DFT results

Calculations on HgO [#223] with AM05 yield a mean atomic volume of 21.9 Å³/atom. Measurements on HgO (Imm2) find a volume of 16.13 Å³/atom (diffraction).

Calculations on Sc2GaAlN4 [P2/m] (+2% uniaxial strain along [100], other dimensions held) with GW (G0W0 from r2SCAN) yield a computed minimum direct energy gap of 2.424 eV.

With EAM (force field), we obtain for Zr4CoPd [#123] a C44 of 66.86 GPa, a Poisson's ratio νH in the Hill approximation of 0.373, a longitudinal acoustic velocity (polycrystalline average) of 4.747 km s⁻¹, an aggregate shear-wave velocity VS of 2.134 km s⁻¹ and a Debye temperature derived from elastic moduli of 265.7 K.

Calculations on Rb5AgO2Te [P4/mmm] with GGA-PBEsol yield a B0 of 22 GPa.